Simulation summary

1. Ta2SiC (P6_3/mmc): r2SCAN meta-GGA V/N 13.7 Å^3/atom
2. Rb4In2Te5 (P-1): r2SCAN+rVV10 V/N 41.8 Å^3/atom
3. NaGaP (C2/m): DFT (PBEsol) V/N 21.2 Å^3/atom
4. Y3Cu5 (Cmcm): r2SCAN meta-GGA V/N 18.8 Å^3/atom
5. SnNbO4 (Cm): r2SCAN meta-GGA V/N 13.2 Å^3/atom
6. Al2SnO5 (C2/c): r2SCAN+rVV10 V/N 9.9 Å^3/atom
7. Cu2MgSiTe3S (Cm): HSE06 hybrid DFT V/N 25.4 Å^3/atom
8. Ta4FeGa (P4/mcc): r2SCAN meta-GGA V/N 16.4 Å^3/atom
9. Pa2CCl2 (R-3m): r2SCAN+D4 V/N 21.7 Å^3/atom
10. Zn17MnW18N36 (P-3m1): r2SCAN meta-GGA V/N 9.8 Å^3/atom
11. In31AsN32 (Pm-3m): r2SCAN meta-GGA V/N 12.6 Å^3/atom
12. FeRh4Si2 (R-3m): r2SCAN meta-GGA V/N 13.6 Å^3/atom
13. Er2Ru3Ge5 (Ibam): r2SCAN meta-GGA V/N 17.3 Å^3/atom
14. Au5Cd8 (I-43m): r2SCAN meta-GGA V/N 19.2 Å^3/atom
15. diyttrium carbide electride: r2SCAN+D4 V/N 23.0 Å^3/atom [measured: volume 22.71 Å³/atom (diffraction)]
16. RhCu3 (I4/mmm): r2SCAN meta-GGA V/N 12.2 Å^3/atom